Calculated properties

Measurements on Pt (Fm-3m) find a C11 of 347 GPa (fcc), a C12 of 251 GPa (fcc) and a C44 of 76 GPa (fcc). We ran GFN1-xTB (tight binding) on cubic Pt (space group Fm3̄m, cubic) and found that its C11 is 197.7 GPa, its C12 is 192.5 GPa and its C44 is -33.35 GPa.

When trigonal TiCu (space group P3m1, trigonal) is calculated with MACE-MPA-0 (machine-learned potential), the C11 is 80.76 GPa, the C12 is 117.0 GPa, the C13 is 93.01 GPa, the C33 is 196.7 GPa and the C44 is 23.17 GPa.

We ran SevenNet-l3i5 (machine-learned potential) on cubic LiAg₂As (space group Fm3̄m, cubic) and found that its C11 is 64.25 GPa, its C12 is 75.41 GPa and its C44 is 24.03 GPa.

Experimentally, Co (Fm-3m) has a C11 of 225 GPa (298 K), a C12 of 160 GPa (298 K), a C44 of 92 GPa (298 K) and a Poisson's ratio of 0.337 (β (fcc), 298 K). Experimentally, Co (P63/mmc) has a transverse speed of sound of 3.04 km/s (polycrystal). Experimentally, Co (hcp, P63/mmc) has a longitudinal speed of sound of 5730 m/s (293 K). When Co (space group Fm-3m) is calculated with GGA-PBE, the C11 is 299.1 GPa, the C12 is 184.2 GPa, the C44 is 143.4 GPa, the Poisson's ratio (Hill) is 0.306, the longitudinal sound speed in the polycrystalline material is 6.289 km s⁻¹ and the transverse elastic wave velocity in the polycrystal is 3.327 km s⁻¹.

When tetragonal Ga₅N₄Sb (space group I4̄m2, tetragonal) is calculated with GFN1-xTB (tight binding) (remark: doubtful: it relaxed to a cell whose proportions differ from the given one's by over 8%), the C11 is 110.7 GPa, the C12 is 59.78 GPa, the C13 is 80.42 GPa, the C33 is 140.9 GPa and the C44 is -219.0 GPa.

We ran CHGNet 0.3.0 (machine-learned potential) on face-centered cubic W (remark: doubtful: the cell is unstable against strain in DFT) and found that its C11 is 305.4 GPa, its C12 is 320.8 GPa and its C44 is 56.59 GPa.

We ran SevenNet-0 (machine-learned potential) on rock-salt CuCl and found that its C11 is 51.91 GPa, its C12 is 63.86 GPa and its C44 is 20.86 GPa.

We ran GGA-PBEsol on Li2YInO4 (space group I-4m2) (remark: doubtful: the cell is unstable against strain in DFT) and found that its C11 is 0.93 GPa, its C12 is 352.0 GPa, its C13 is 73.10 GPa, its C33 is 67.17 GPa and its C44 is 64.24 GPa.